Simulation summary

| Crystal | Symmetry | Method | Computed band gap [eV] | observed |
|---|---|---|---|---|
| Pb2TeSe | Pmc2_1, No. 26 | HSE06 | 0.80 | PbSe0.5Te0.5 (alloy, Fm-3m): band gap 0.3 eV (300 K, optical gap) |
| CdSnF6 | R-3, No. 148 | PBE0 | 6.71 | - |